When In7Sn2 in P-31m (+1.6% biaxial strain parallel to (11-20)) is calculated with WC, the average DOS within approximately ±0.2 eV of the Fermi level is 0.457 states/eV per atom.

When ordered Ga0.2Al0.8As0.2Sb0.8 in R3m (+3% biaxial strain parallel to (0001)) is calculated with PET-MAD-S 1.6 (machine-learned potential) (remark: without LO-TO splitting), the highest-frequency Γ mode without LO–TO splitting is 353 cm^-1.

When CdSe6Zn5 in P-4m2 is calculated with PBEsol, the frequency of the lowest Γ-point optical mode (negative values denote imaginary frequencies) is 37.84 cm^-1, the lattice thermal conductivity (κxx + κyy + κzz)/3 at 300 K is 8.223 W/m·K, the 300 K lattice thermal conductivity (LTC) transverse to the c axis is 9.141 W/m·K, the c-axis lattice thermal conductivity at 300 K is 6.387 W/m·K and the Tr(κL)/3 at 300 K with zero isotopic mass variance is 8.469 W/m·K. Experimentally, CdSe6Zn5 (alloy, F-43m) has a thermal conductivity of 3.946 W/(m K) (295 K, photopyroelectric diffusivity and effusivity).

When AlAsB2GaN3 in Pm is calculated with r²SCAN, the formation energy per atom is -0.46 eV per atom.